LaLuV<sub>2</sub>O<sub>8</sub> (space group I-4m2, #119) | HSE06+BSE (remark: doubtful) | binding energy of the lowest Q = 0 exciton: 1.122 eV | E<sub>opt</sub> (first bright exciton): 3.886 eV | real part of the complex refractive index at 589 nm with excitonic effects: 2.149
Sr<sub>6</sub>LiMgIn<sub>4</sub> (space group C2/m, #12), under uniaxial strain of -1% in the [100] direction | HISS | theoretical band gap E<sub>g</sub>: 0.00 eV
FePdSe4 (space group C2/m), spins 120° spiral | rev-vdW-DF2 | average distance from each atom to its closest neighbor: 2.418 Å
MgCdZn2Te4 (space group P3m1) | HSE06 | ρ: 5.094 g/cm^3 | average distance from each atom to its closest neighbor: 2.717 Å | lattice constant a: 4.457 Å | unit-cell parameter c: 14.74 Å | average Zn-site bond length (4 nearest neighbors): 2.698 Å
SrNbB<sub>4</sub> (space group P6/mmm, #191) | PBEsol | average DOS within approximately ±0.2 eV of the Fermi level: 0.302 states/eV per atom | Voigt–Reuss–Hill shear modulus: 172.8 GPa | E<sub>Hill</sub>: 393.9 GPa | C11: 459.2 GPa | C12: 47.88 GPa | C13: 68.92 GPa
Ti<sub>3</sub>VO<sub>8</sub> (space group C222, #21), -1.5% isotropic strain within the (100) plane | r2SCAN (remark: doubtful: the cells may be in different spin or electronic states, so their differences needn't come from the stated change) | theoretical band gap E<sub>g</sub>: 0.00 eV
Mo6W5Ru (space group Immm) | PBEsol | average DOS within approximately ±0.4 eV of the Fermi level: 0.768 states/eV per atom
W<sub>3</sub>S<sub>2</sub>Se<sub>2</sub>Te<sub>2</sub> (space group P3m1, #156) | HSE06+D3 | atomic volume: 21.3 A^3/atom
4H-silver (space group P6<sub>3</sub>/mmc, #194), under uniaxial strain of -3% in the [0001] direction | AM05 | average DOS within approximately ±0.2 eV of the Fermi level: 0.279 states/eV per atom | mean carrier speed at the Fermi energy: 13.39 10⁵ m/s
Ca<sub>4</sub>N<sub>2</sub>ClI (space group R-3m, #166) | PBEsol | atomic volume: 20.3 A^3/atom
BiOI (bismuth oxide iodide), ultrathin sheet | PBEsol | mean 2D Young's modulus: 87.17 N/m
Mo<sub>4</sub>Ru<sub>6</sub>CoNi (space group Cm, #8), under uniaxial strain of +1.5% in the [001] direction | r2SCAN | lattice constant a: 26.07 Å | unit cell dimension b: 2.703 Å | unit-cell parameter c: 4.781 Å | ρ: 11.11 g/cm^3 | average distance from each atom to its closest neighbor: 2.614 Å | minimum distance from Ru to its nearest neighbors: 2.538 Å
PuAl<sub>3</sub> (space group Pm-3m, #221) | PBEsol (remark: not the ground state) | magnetic moment: 1.35 μB/atom
HgGaSbS (space group R3m, #160) | SevenNet-l3i5 (machine-learned potential) | formation energy: -0.22 eV/atom
InNiGaF<sub>6</sub> (space group P312, #149) | LDA+U | effective mass of electrons: 3.40 mₑ
C<sub>7</sub>H<sub>8</sub>N<sub>4</sub>Te (space group P2<sub>1</sub>, #4), -2% isotropic strain within the (010) plane | r2SCAN+D3(BJ) | atomic volume: 10.8 A^3/atom
Pd<sub>8</sub>Te (space group I4/mmm, #139), +2.25% strain along the [110] axis, no transverse cell relaxation | r2SCAN | theoretical band gap E<sub>g</sub>: 0.00 eV
MgHg2ZnTe4 (space group R3m), R3m order with 30% unlike pairs | mBEEF (remark: doubtful: it includes the strain energy of another functional's geometry) | formation energy: -0.50 eV/atom
SrPb<sub>2</sub>Te<sub>3</sub> (space group P-3m1, #164) | PET-OMat-S (machine-learned potential) | Voigt–Reuss–Hill shear modulus: 19.81 GPa | E<sub>Hill</sub>: 50.43 GPa | C11: 60.98 GPa | C12: 19.46 GPa | C13: 29.37 GPa | C33: 54.58 GPa
CsKCa2Sb2 (space group P4mm) | TPSS (remark: doubtful: it includes the strain energy of another functional's geometry) | formation energy: -0.86 eV/atom
VWTa2S8 (space group Imm2) | LDA | average DOS within approximately ±0.4 eV of the Fermi level: 0.563 states/eV per atom
Sr (strontium) (space group Im-3m, #229), +1.5% isotropic strain within the (111) plane | r2SCAN+rVV10 | atomic volume: 56.3 A^3/atom; vs measured: unstrained Sr (Fm-3m): volume 56.32 Å³/atom (diffraction)
C<sub>12</sub>H<sub>8</sub>O<sub>4</sub>S<sub>4</sub> (space group C222<sub>1</sub>, #20), +1.2% isotropic strain within the (001) plane | SevenNet-l3i5+D3(BJ) (machine-learned potential) | atomic volume: 10.8 A^3/atom; vs measured: unstrained C12H8O4S4 (C2221): volume 11.22 Å³/atom (293 K, diffraction)
CrRuPd<sub>6</sub> (space group P4/mmm, #123) | HSE06 | theoretical band gap E<sub>g</sub>: 0.00 eV
AuVS2 (space group R-3m), at 5 GPa | PBEsol+DMFT | maximum long-time d-shell magnetic moment in the paramagnetic phase: 0.376 μ_B | largest instantaneous d-shell magnetic moment: 1.882 μ_B | quasiparticle mass enhancement: 1.344
Pb<sub>2</sub>NiAsO<sub>6</sub> (space group I4/mmm, #139) | PBE+U | lattice constant a: 5.558 Å | unit-cell parameter c: 7.846 Å
CoPd<sub>2</sub> (space group I4/mmm, #139) | PET-OMat-S (machine-learned potential) | formation energy: -0.01 eV/atom
SrLiAs (space group P6<sub>3</sub>/mmc, #194) | WC | Voigt–Reuss–Hill shear modulus: 36.90 GPa | E<sub>Hill</sub>: 86.40 GPa | C11: 103.0 GPa | C12: 19.05 GPa | C13: 22.98 GPa
MnPt<sub>9</sub>Au<sub>2</sub> (space group P4/mmm, #123), -0.75% isotropic strain within the (100) plane | r2SCAN+SOC | magnetic moment: 0.39 μB/atom
MgHg<sub>4</sub>S<sub>2</sub>Se<sub>3</sub> (space group R3m, #160), -1.5% isotropic strain within the (0001) plane | BEEF-vdW | atomic volume: 28.7 A^3/atom
Ni<sub>2</sub>SbAsO<sub>8</sub> (space group Imm2, #44) | PBEsol | softest optical mode frequency at q = 0 (negative if unstable): 71.79 cm-1
LiSc<sub>4</sub>Ru<sub>2</sub> (space group R-3m, #166) | PBEsol | atomic volume: 18.4 A^3/atom